DFT results

MACE-MPA-0 (machine-learned potential) gives Pb4Sn3Se7 (R-3m) (R-3m order with 29% unlike pairs) a volume per atom of 29.1 Å³ per atom.
PBEsol gives a two-dimensional crystal of ordered Sn3Mg0.5Zn0.5O4 a mean NN distance of 2.097 Å, a thickness between the outermost atoms of 2.403 Å, a d_min(O–first shell) of 1.978 Å and a maximum distance from O to its first-shell neighbors of 2.249 Å.
PBEsol predicts that Ta2VCN2 (Pm) has a volume per atom of 10.7 Å³ per atom.
PBEsol gives the cobalt nickel oxide CoNiO2 (R-3m) (-1.2% (11-20) biaxial strain) a calculated energy band gap of 0.00 eV.
r2SCAN+rVV10 predicts that ScLaBiRuO6 (R3) (remark: doubtful: it includes the strain energy of another functional's geometry) has a formation enthalpy of -2.53 eV atom⁻¹.
SevenNet-l3i5 (machine-learned potential) predicts that KLiTa2O6 (Cmmm) (remark: without LO-TO splitting) has a top zone-centre optical mode of 876 1/cm.
PBE gives TaVCSi (R3m) (+0.75% (0001) biaxial strain) a lattice parameter a of 3.063 Å, a unit-cell edge length c of 19.33 Å, a ρ of 8.627 g/cc, a mean NN distance of 2.233 Å, a d_min(Si–first shell) of 2.676 Å and a maximum distance from Si to its first-shell neighbors of 3.063 Å.
PBE+D3(BJ) predicts that the lanthanum lutetium hydride LaLuH6 (R-3m) (remark: doubtful: it includes the strain energy of another functional's geometry) has a formation enthalpy of -0.57 eV atom⁻¹.
PBEsol+SOC gives ZnIn (P-6m2) a mean density of states in a window of roughly ±0.2 eV centred on E_F of 0.391 states/eV per atom and an average v_F of 12.51 10⁵ m/s.
rev-vdW-DF2 predicts that Zr3S2Se4 (P-3m1) has a volume per atom of 24.2 Å³ per atom.
LDA predicts that ordered Ge0.5Sn0.5S0.5Te0.5 (P4/mmm) has a volume per atom of 24.6 Å³ per atom.
SevenNet-l3i5 (machine-learned potential) gives antiperovskite Ca3SnO (Pm-3m) a formation enthalpy of -1.63 eV atom⁻¹.
HSEsol predicts that a two-dimensional crystal of Cu2TeS4 (remark: doubtful: the step to a band edge, which was taken from another method's bands, may not hold here) has a calculated energy band gap of 1.32 eV.
PBEsol gives La2Ti2O5Se (P4/mmm) a lattice parameter a of 3.987 Å, a unit-cell edge length c of 8.855 Å, a ρ of 6.283 g/cc and a mean NN distance of 2.168 Å.
PBE predicts that ordered Mg0.5Cd0.25Zn0.25S (Pm) has a harmonic mean of the directional hole effective masses of 0.460 m₀.
r2SCAN gives the copper vanadium oxide Cu6V2O7 (P2_1/c) a maximum atom-resolved spin moment of 1.130 μB.
PBEsol gives the lithium vanadium selenide Li2VSe2 (P-4m2) (+6.75% shear deformation between [001] and [100]) a magnetic moment per atom of 0.60 μB per atom.
Vashishta (force field) gives zinc-blende InP (F-43m) (-3% uniaxial strain along [110]) a volume per atom of 25.0 Å³ per atom. As measured, unstrained InP (F-43m) has a volume of 25.27 Å³/atom (diffraction).
PBE+D3(BJ) gives WMoSe2Te2 (P3m1) (-1.5% biaxial strain in the (0001) plane) a perpendicular strain ε_⊥ along the (0001) normal of 0.637 %.
PBE gives a two-dimensional crystal of ordered W0.5Mo0.5O3 (biaxial strain ε_∥ = -2.4%) a mean NN distance of 1.789 Å, a thickness between the outermost atoms of 6.748 Å and a maximum distance from W to its first-shell neighbors of 1.914 Å.
PBE predicts that ordered Sn1.5Ge0.5SiN4 (C2) (+0.8% axial strain in the [010] direction) has a maximum distance from Ge to its first-shell neighbors of 1.913 Å and an average lateral strain of -0.322 %.
MACE-MPA-0 (machine-learned potential) gives the cadmium mercury fluoride Cd2HgF6 (P-3m1) (-1.5% (0001) biaxial strain) a strain energy of 1.207 meV/atom and a mean in-plane stress (negative in compression) of -0.896 GPa.
PBEsol predicts that the hafnium tungsten titanium oxide HfWTi2O8 (Pmm2) (+1.5% (001) biaxial strain, out-of-plane dimension fixed) has a mean density of states in a window of roughly ±0.4 eV centred on E_F of 0.158 states/eV per atom, a strain energy of 7.588 meV/atom and a mean in-plane stress (negative in compression) of 4.522 GPa.
PBE predicts that GdTaO4 (P2/c) has a lattice parameter a of 5.198 Å, a unit cell dimension b of 5.584 Å, a unit-cell edge length c of 5.386 Å, a ρ of 8.603 g/cc, a mean NN distance of 1.995 Å and a conventional unit-cell parameter β of 96.71 degrees. Experimentally, it has a = 5.17 Å (on the paper's own axes).
PET-OMat-S (machine-learned potential) predicts that the cadmium copper sulfide CdCu3S4 (P4mm) (remark: doubtful: it includes the strain energy of another functional's geometry) has a formation enthalpy of -0.03 eV atom⁻¹.
r2SCAN gives B3P2As (I-4m2) a lowest ω_opt(Γ) (< 0 if imaginary) of 220.8 1/cm.
PBE+D3(BJ) gives SnBi2P2I2 (R3m) (pressurized to 6 GPa) a mean density of states in a window of roughly ±0.2 eV centred on E_F of 0.470 states/eV per atom.
PBEsol gives Si2CGe (Pmn2_1) (+1.5% (001) biaxial strain, out-of-plane dimension fixed) a mean density of states in a window of roughly ±0.2 eV centred on E_F of 0.127 states/eV per atom, a strain energy of 5.332 meV/atom and a mean in-plane stress (negative in compression) of 4.023 GPa.
PBE predicts that NiAgRu2 (P4mm) has a volume per atom of 14.1 Å³ per atom.
rSCAN gives ordered Ta0.5Nb0.5MoIr2Si2 (Pm) a magnetic moment per atom of 0.12 μB per atom.
PBEsol predicts that Fe3Co2Ni intermetallic (P-3m1) (+0.75% (0001) biaxial strain) has a perpendicular strain ε_⊥ along the (0001) normal of -0.449 %.
r2SCAN predicts that In3Ga3PAs5 (Pmm2) has a lattice parameter a of 4.135 Å, a unit cell dimension b of 12.38 Å, a unit-cell edge length c of 5.876 Å, a ρ of 5.296 g/cc, a mean NN distance of 2.488 Å and a d_min(Ga–first shell) of 2.398 Å.